Simulation summary

Cs₂CuAuS₂ (space group C2/m, No. 12); r²SCAN+rVV10; magnetic moment 0.00 μ_B/atom
BaB₂O₄ (space group Pbcn, No. 60); r²SCAN+rVV10; formation energy -2.92 eV per atom
Cs₂Ba₃Cu₂Sb₂S₁₀ (space group C2/m, No. 12); r²SCAN+rVV10; theoretical density 4.55 g/cm^3; formation energy ΔEcp relative to the most competing phases -11 meV atom⁻¹; cohesive energy of the solid 4.05 eV per atom
CsSnIBr₂ (space group P4/mbm, No. 127); r²SCAN+rVV10; magnetic moment 0.00 μ_B/atom
CuFe₄VO₈ (space group C2/m, No. 12); r²SCAN+U; magnetic moment 0.14 μ_B/atom
Li₂CN₂ (space group I4/mmm, No. 139); DFT-r2SCAN; formation energy -0.77 eV per atom
Y₃FeO₆ (space group Amm2, No. 38); DFT-r2SCAN; formation energy -3.31 eV per atom
Cs₃Rb₃Au₂(N₃)₄ (space group C2/m, No. 12); r²SCAN+rVV10; formation energy ΔEcp relative to the most competing phases 30 meV atom⁻¹
La3Bi5O8Te4 (space group P4mm); r²SCAN+D4; theoretical density 8.37 g/cm^3; formation energy ΔEcp relative to the most competing phases 39 meV atom⁻¹
CuInSnS4 (space group Imma); r²SCAN+rVV10; atomic volume 20.5 Å^3/atom
TlI (space group F4̄3m, No. 216); r²SCAN+rVV10; magnetic moment 0.00 μ_B/atom
RaCuScSe₃ (space group Cmcm, No. 63); DFT-HSE06; calculated band gap Eg 1.54 eV
VCl₃ (space group R3̄, No. 148), double counting: following, kelvin: 600; PBEsol+DMFT at 600 K, paramagnetic; paramagnetic bandgap Eg calculated with DMFT 0.5 eV; DMFT long-time local moment along one axis in the paramagnetic state, maximum over sites 2.0 Bohr magnetons; vs measured: VCl3 (R-3): band gap 2.08 eV (film, 1 layer, 4.3 K, scanning tunnelling spectroscopy)
BaCaDy₂Se₄S (space group Cmcm, No. 63); DFT-PBE; formation energy -2.02 eV per atom
CaNiIn4 (space group Cmcm); DFT-PBE; atomic volume 23.2 Å^3/atom; vs measured: volume 22.13 Å³/atom (diffraction)
Na₂MgSi (space group P6₃/mmc, No. 194), pair: Mg Na; PET-MAD scaled to r²SCAN, in a cluster expansion on structures that the potential relaxed and DFT didn't (remark: or higher); temperature at which the structure becomes fully disordered in a machine-learning potential's cluster expansion, rescaled to DFT 4000 K
K2La2Ti3O10 (space group I4/mmm); DFT-PBE; calculated band gap Eg 2.11 eV; vs measured: band gap 3.58 eV (powder)
RbLiSiP₂ (space group Cccm, No. 66); r²SCAN+rVV10; formation energy -0.67 eV per atom
NaBF4 (space group I-42m); DFT-r2SCAN; electronic part of the relative permittivity at the r²SCAN level 1.76
SrCoO₂ (space group P3₁21, No. 152); r²SCAN+U; theoretical density 4.87 g/cm^3; formation energy ΔEcp relative to the most competing phases 41 meV atom⁻¹
RbOH (space group Ima2, No. 46); DFT-r2SCAN; formation energy -1.38 eV per atom; vs measured: RbOH (P21/m): formation enthalpy -418.2 kJ/mol (298.15 K)
Cr(OH)F₂·H₂O (space group Cc, No. 9); r²SCAN+U+rVV10; formation energy -1.88 eV per atom
Pb₂MnVO₆ (space group P2₁/m, No. 11); a learned potential, on a structure that the potential relaxed and DFT didn't; volume after relaxation with a machine-learning interatomic potential instead of DFT 14.59 Å^3/atom; MLIP formation energy (MLIP-relaxed structure, no DFT relaxation) -1.875 eV per atom; MLIP energy above competing phases (MLIP-relaxed structure, no DFT relaxation) -3 meV atom⁻¹
Na₂CrS₂ (space group Cmc2₁, No. 36); DFT-PBE; largest local moment 3.19 Bohr magnetons; magnetic polarization J 0.00 T; min(E_non-FM) − EFM -32 meV per magnetic atom